| Compound | Symmetry | measured | Functional | Remark | Calculated energy gap [eV] |
|---|---|---|---|---|---|
| tetragonal MgBeSn2Sb4 | I-4 | - | G0W0 with spin-orbit coupling | - | 0.61 |
| tetragonal LiAgGa2Te4 | I-4 | - | DD-RSH-CAM with spin-orbit coupling | - | 2.02 |
| rhombohedral Mg2GaSbO6 | R3 | - | DD-r2SCANH with spin-orbit coupling | - | 5.84 |
| rhombohedral GaAl7O12 | R-3 | - | r2SCAN | - | 6.36 |
| orthorhombic BaZnGeSe4 | Ama2 | band gap 2.46 eV (powder) | DD-RSH-CAM with spin-orbit coupling | - | 2.98 |
| thortveitite-type Sc2Ge2O7 | C2/m | - | r2SCAN0 | - | 7.67 |
| TaBe | Cmcm | - | r2SCAN | - | 0.00 |
| orthorhombic Sc4MgIn3 | Pmma | - | r2SCAN+rVV10 | - | 0.00 |
| SrYScTe4 | P2/m | - | an optimally tuned hybrid with spin-orbit coupling | - | 1.20 |
| trigonal Ca4Ta2O9 | P-3c1 | - | r2SCANh | - | 6.01 |
| hexagonal AcN | P6_3mc | - | HSE06 | - | 0.85 |
| orthorhombic TbScS3 | Pnma | - | HSE06 | 4f levels left out | 2.71 |